{"formula": "trigonal RuCoPbO6", "sg": "No. 149", "case": "pressurized to 2 GPa", "xc": "PBEsol+DMFT", "theoretical band gap [eV]": 0.0}
{"formula": "tetragonal K2Po (potassium polonide)", "sg": "No. 139", "xc": "DD-r2SCANH+SOC", "theoretical band gap [eV]": 2.7}
{"formula": "hexagonal SnPbSeTe", "sg": "No. 186", "case": "fixed SnCdSeTe cell", "xc": "r2SCAN+rVV10", "theoretical band gap [eV]": 0.0}
{"formula": "monoclinic In3GaP2Sb2", "sg": "No. 5", "case": "+1% equibiaxial strain in (100)", "xc": "GW (G0W0@r2SCAN)", "theoretical band gap [eV]": 0.7}
{"formula": "orthorhombic TiNb6Ga", "sg": "No. 38", "xc": "rMS-RPBEl", "theoretical band gap [eV]": 0.0}
{"formula": "Zr2HgN", "sg": "Cmcm", "xc": "DFT (r2SCAN)", "theoretical band gap [eV]": 0.0}
{"formula": "cubic CH4 (methane)", "sg": "No. 217", "case": "pressurized to 1 GPa", "xc": "HSE06+D3", "theoretical band gap [eV]": 9.7}
{"formula": "cadmium silicon phosphide chalcopyrite", "case": "-1% equibiaxial strain in (100)", "xc": "r2SCAN0", "theoretical band gap [eV]": 2.7, "lab value": "unstrained CdSiP2 (chalcopyrite, I-42d): band gap 2.15 eV"}